Computed values

At the GFN1-xTB (tight binding) level, GeSi6C in P3m1 (+1.5% biaxial strain in the (0001) plane) shows a volume of 20.0 Å³ per atom.
According to optB88-vdW, MgY2Rh in P4/mmm (remark: doubtful) has a mean Fermi velocity of 3.551 10⁵ m/s.
According to DFT-r2SCAN, CsK2Au3Bi2 in R-3m (remark: doubtful) has a mean electronic relative permittivity of 9.735 and a long-wavelength refractive index (mean over directions) of 3.120.
At the GAM level, Hg4SSe2Te in P-4m2 shows a bulk modulus of 33 GPa.
At the rVV10 level, 1T-HfTe2 in P-3m1 shows a volume of 31.3 Å³ per atom.
According to PET-OMAD-S (machine-learned potential), CuScO2 in C2/m has a volume of 12.5 Å³ per atom. When CuScO2 (P63/mmc) is measured, the volume is 12.79 Å³/atom (300 K, diffraction).
According to SCAN+rVV10, In6P5As in P-4m2 has a calculated band gap of 0.79 eV.
According to DFT-HSE06, Au2CdGeSeSTe2 in Cm has a calculated smallest direct gap of 0.697 eV.
According to DFT-PBEsol, Hg3SeTe2 in Imm2 (remark: metallic, and in good metals electrons carry most of the heat; the lattice part leaves out scattering by electrons, so may be too high) has a lowest optical phonon at the zone centre (negative if imaginary) of 21.01 cm⁻¹, a mean lattice thermal conductivity at 300 K of 1.242 W/(m K) and a mean lattice thermal conductivity at 300 K with a single isotope of each element of 1.243 W/(m K).
According to DFT (LDA), CoInSb in F-43m has a volume of 18.5 Å³ per atom.
At the PBEsol+D3 level, CaGeF6 in R-3m shows a mean electron effective mass of 0.59 electron masses.
At the DFT-PBEsol level, Ni2P in Fm-3m shows a formation energy of -0.57 eV per atom. In experiments on Ni2P (P-62m), the formation enthalpy is -44 kcal/mol (298 K).
According to DFT-PBEsol, W2IrCu in I4/mmm has a bulk modulus of 300 GPa.
According to DFT-HSE06, PtPd6Cu in Fm-3m has a lowest optical phonon at the zone centre (negative if imaginary) of 96.56 cm⁻¹.
At the DFT-r2SCAN level, CaNbSbO6 in Cm shows a static dielectric constant of 12.6.
At the OFR2 level, In2MnCdF6 in Fm-3m (on the lattice of In2MnZnF6) shows a net magnetic moment of 0.50 μB per atom.